Simulation summary

| compound | symmetry | system | theory | remark | result | expt. |
|---|---|---|---|---|---|---|
| bcc Ar | - | - | HSE06+D3 | - | theoretical lowest direct band-gap energy E_dir 10.18 eV; energy relative to hcp 3.36 meV atom⁻¹ | Ar (fcc, Fm-3m): band gap = 14.2 eV |
| CuCoSr2P2 | P-6m2 | - | PET-OMat-S (machine-learned potential) | - | E_f -0.74 eV/atom | - |
| SnZrMoSe6 | P312 | - | TM | doubtful: it includes the strain energy of another functional's geometry | E_f -0.66 eV/atom | - |
| Ti3V2N4 | C2/m | at 16 GPa | r²SCAN | - | d_max from V to its first coordination shell 2.059 Å; ΔV/V0 -5.352 % | - |
| Ge3SbO4F3 | R3 | in the Ge3PO4F3 lattice | rev-vdW-DF2 | - | theoretical band gap Eg 2.30 eV | - |
| In3PtPd2Zr3 | P-62m | - | PBEsol | - | E_f -0.69 eV/atom | - |
| Nb6Ti7Li2O30 | P3 | - | SCAN+rVV10 | - | theoretical band gap Eg 2.90 eV | - |
| InSeI | P3m1 | in the InSeBr lattice | HSEsol | - | theoretical lowest direct band-gap energy E_dir 2.490 eV; harmonic average of the effective mass of holes over crystal directions 0.620 m_e | - |
| Ru2CuAg3 | Amm2 | - | mBEEF | - | theoretical band gap Eg 0.00 eV | - |
| Co5WCr2 | Cmmm | - | AM05 | - | magnetic moment 0.00 μB/atom | - |
| rock salt HgO | Fm-3m | under an applied pressure of 8 GPa | HSE12s | - | theoretical band gap Eg 0.00 eV | HgO (Pnma) at ambient pressure: band gap = 1.9 eV (powder) |
| BiZn2Na2As | P-4m2 | - | PBEsol | - | E_f -0.13 eV/atom | - |
| Gd2S3-type Y2O3 | - | +0.8% isotropic strain within the (001) plane | PET-MAD-S 1.6 (machine-learned potential) | - | average volume per atom 13.0 Å3/atom | unstrained Y2O3 (Ia-3): volume = 15.07 Å³/atom (298 K, diffraction) |
| Co3Fe | P63/mmc | - | PBEsol | - | C13 126.0 GPa; C33 396.9 GPa; C44 71.88 GPa; largest on-site spin moment 2.480 μB; VRH Poisson's ratio 0.344; speed of sound (longitudinal, polycrystalline) 6.022 km s⁻¹ | - |
| TiGe3 | Cmcm | - | PET-MAD-S 1.6 (machine-learned potential) | - | E_f -0.16 eV/atom | - |
| Sn2Pd2Y | I4/mmm | - | SCAN | - | density of states N(E) averaged over approximately EF ± 0.2 eV 0.492 states/eV per atom | - |
| CoRu7W2 | P3m1 | applied [1-100]–[0001] shear of +4.5% | HSE06 | doubtful: the cells may be in different spin or electronic states, so their differences needn't come from the stated change | density of states N(E) averaged over approximately EF ± 0.2 eV 0.665 states/eV per atom; spin polarization near EF 1.30 %; largest on-site spin moment 1.929 μB | - |
| ordered Ba0.5Sr0.5NiRh2In4 | P2/m | in the BaSrIr2Rh4In8 lattice | HISS+SOC | - | theoretical band gap Eg 0.00 eV | - |
| In5Co4Fe | P4/mmm | - | r²SCAN | - | density of states N(E) averaged over approximately EF ± 0.2 eV 0.580 states/eV per atom; spin polarization near EF -32.88 %; largest on-site spin moment 2.730 μB | - |
| HfSn2S2Se4 | Cm | +2.4% uniaxial strain along [010], other dimensions held | HSE06+D3 | - | theoretical lowest direct band-gap energy E_dir 1.616 eV; E_strained − E_unstrained 5.402 meV atom⁻¹; longitudinal stress in uniaxial tension (+) or compression (−) 2.647 GPa | - |
| C4H11NO2S | Pmn21 | applied [100]–[001] shear of +3.38% | HISS | - | theoretical band gap Eg 8.55 eV | - |
| Ba6Se4S | C2/m | - | r²SCAN+D3(BJ) | doubtful: it includes the strain energy of another functional's geometry | E_f -2.16 eV/atom | - |
| CrB2 | R-3m | -2.4% isotropic strain within the (10-10) plane | PBEsol | - | average volume per atom 7.4 Å3/atom | unstrained CrB2 (P6/mmm): volume = 7.82 Å³/atom (diffraction) |
| Pb6CoLa | P4/mmm | - | HSE06 | - | theoretical band gap Eg 0.00 eV | - |